Simulation summary

r²SCAN run on strontium praseodymium copper germanide SrPrCu2Ge2 (P-3m1) finished: average volume per atom = 22.3 A^3/atom
r²SCAN+U run on magnesium nickel manganese oxide MgNiMn3O8 (P6_3mc) finished: average volume per atom = 10.1 A^3/atom
r²SCAN run on intermetallic Ca2Zn15Al2 (R-3m) finished: average volume per atom = 16.0 A^3/atom
r²SCAN+rVV10 run on Zn2Ge2SbP3 (C2) finished: average volume per atom = 21.6 A^3/atom
HSE run on copper magnesium vanadium oxide CuMgVO4 (Cmcm) finished: average volume per atom = 11.1 A^3/atom
GGA-PBEsol run on tau-Ti3Co20B6 finished: average volume per atom = 9.6 A^3/atom
r²SCANh run on ordered Mg2In0.875Al0.125PN4 (Cm) finished: average volume per atom = 11.7 A^3/atom
r²SCAN run on lanthanum thorium nitride LaTh4N5 (I4/m) finished: average volume per atom = 17.5 A^3/atom
rev-vdW-DF2 run on GdIBr2 (C2/m) finished: average volume per atom = 38.3 A^3/atom
r²SCAN run on LaPt7 (Fm-3m), no spin finished: average volume per atom = 16.9 A^3/atom
r²SCAN run on intermetallic Ru2Ir5 (R-3m) finished: average volume per atom = 14.0 A^3/atom
r²SCAN run on intermetallic Mg2Au (Pnma) finished: average volume per atom = 18.9 A^3/atom; vs measured: volume 19.01 Å³/atom (diffraction)
HSE run on ordered Mg0.25Zn0.75Te (I-42m) finished: average volume per atom = 30.2 A^3/atom
HSEsol run on ordered AgMg2Ga0.875Al0.125Te4 (I-42m) finished: average volume per atom = 31.4 A^3/atom
r²SCAN run on magnesium cadmium telluride Mg2CdTe3 (Cc) finished: average volume per atom = 34.2 A^3/atom
r²SCAN run on lutetium bismuth aluminum oxide Lu7Bi8AlO32 (C2) finished: average volume per atom = 12.4 A^3/atom